Calculated properties

When NaHfVSe4 (Cm) is calculated with r2SCAN+rVV10, the volume is 24.4 Å³ per atom.
We ran DFT (PBE) on Mo2SF (P-6m2) and found that its volume is 14.6 Å³ per atom.
When Li5SiP3 (Imm2) is calculated with r2SCAN meta-GGA, the density is 1.82 g/cm³, the energy above competing phases is 22 meV/atom and the cohesive energy is 3.23 eV/atom.
When WBeB (P6_3/mmc) is calculated with DFT (PBE), the shear modulus is 214.6 GPa and the Young's modulus is 511 GPa.
We ran r2SCAN+rVV10 on Cs6GaBi3 (P2_1/m) and found that its formation energy is -0.56 eV per atom.
We ran r2SCAN meta-GGA on La4Y8Pd2In3 (I4/mmm) and found that its formation energy is -0.45 eV per atom.
When RaPbBr4 (R-3m) is calculated with vdW-DF-cx, the magnetic moment is 0.00 μB per atom.
When CsMoI4 (R3m) is calculated with r2SCAN+rVV10, the magnetic moment is 0.00 μB per atom.
When Ti3SiC (Pm-3m) is calculated with r2SCAN meta-GGA, the magnetic moment is 0.00 μB per atom.
We ran r2SCAN meta-GGA on SrSb (P-6m2) and found that its magnetic moment is 0.00 μB per atom.
We ran r2SCAN meta-GGA on Li7Zr2Tl3 (I4/mmm) and found that its volume is 17.5 Å³ per atom.
We ran r2SCAN+rVV10 on LaV2Ru2Ge (Cmcm) and found that its formation energy is -0.63 eV per atom.
When GdOCl (P4/nmm) is calculated with r2SCAN meta-GGA, the density is 6.62 g/cm³, the energy above competing phases is -155 meV/atom and the cohesive energy is 6.10 eV/atom.
When BaLaF5 (P4/mmm) is calculated with r2SCAN meta-GGA, the volume is 15.6 Å³ per atom.
We ran HSE06 hybrid DFT on SrCaSbH (Cmcm) and found that its calculated band gap is 1.41 eV.
We ran r2SCAN meta-GGA on LiAl(CO3)2 (P-31c) and found that its magnetic moment is 0.00 μB per atom.
We ran r2SCAN+rVV10 on GdTaO4 (P2/c) and found that its density is 8.91 g/cm³, its energy above competing phases is -69 meV/atom and its cohesive energy is 7.57 eV/atom.
We ran HSE06 hybrid DFT on Na3AuS2 (R-3c) and found that its calculated least direct gap is 3.99 eV.
We ran r2SCAN meta-GGA on BaRhO3 (Cmcm) and found that its calculated band gap is 0.00 eV.
We ran r2SCAN meta-GGA on Ca2LaAu (Pmn2_1) and found that its magnetic moment is 0.10 μB per atom.
We ran r2SCAN+rVV10 on Bi2TeSe2 (P3m1) and found that its formation energy is -0.37 eV per atom. As measured, Bi2TeSe2 (R-3m) has a formation enthalpy of -128 kJ/mol.
When CePdIn (P-62m) is calculated with DFT (PBE), the bulk modulus is 79 GPa.
When L10 CoNi (P4/mmm) is calculated with r2SCAN meta-GGA, the volume is 10.6 Å³ per atom.
When Cs2AuSb (Cmcm) is calculated with r2SCAN meta-GGA, the formation energy is -0.63 eV per atom.
When Cu2ZnGa2S5 (C222) is calculated with HSE06 hybrid DFT, the calculated least direct gap is 2.19 eV.
When LiLu2TaO6 (R3) is calculated with r2SCANh, the formation energy is -3.38 eV per atom.
When ScAuSb (P63/mmc) is calculated with r2SCAN meta-GGA, the density is 8.94 g/cm³, the energy above competing phases is 58 meV/atom, the cohesive energy is 4.08 eV/atom and the states at Fermi level is 0.07 per eV per atom.
We ran DFT (PBE) on Na2Fe3F8 (R3m) and found that its largest atomic moment is 3.43 μB, its magnetisation is 0.00 T and its lead of parallel spins over the best other order is -4 meV per magnetic atom.
We ran r2SCAN+U+rVV10 on VWCl5 (C2/m) and found that its largest atomic moment is 2.44 μB, its magnetisation is 0.00 T and its lead of parallel spins over the best other order is -43 meV per magnetic atom.
When MgSb2O6 (P-31m) is calculated with r2SCAN+U, the volume is 11.7 Å³ per atom. When MgSb2O6 (P42/mnm) is measured, the volume is 10.97 Å³/atom (diffraction).
We ran r2SCAN+rVV10 on CsScI3 (P6_3/mmc) and found that its mass that the first step gives off as I is 45.4 %.
When BaMn5Sb4 (I-4m2) is calculated with r2SCAN+rVV10, the gain of a non-collinear order over the lowest collinear one is 4.3 meV per magnetic atom, the gain of a non-collinear order with the crystal held is 3.8 meV per magnetic atom, the gain of a non-coplanar order over the lowest flat or collinear one is 0.0 meV per magnetic atom, the gain of the lowest order found, collinear or not, over the try's own is 4.3 meV per magnetic atom, the angle between the nearest spins that lie on no one line is 168 ° and the net moment per magnetic atom with spins free to turn is 0.49 μB.